First-principles data

| formula | symmetry | theory | result | experimental value |
|---|---|---|---|---|
| orthorhombic CoFe | No. 38 | optB88-vdW | mean atomic volume 11.3 Å3/atom | CoFe (Pm-3m): volume = 11.66 Å³/atom (diffraction) |
| rock-salt CdS | - | DFT-PBE | theoretical energy band gap 0.24 eV | CdS (wurtzite, zincblende): band gap = 2.42 eV (300 K, direct) |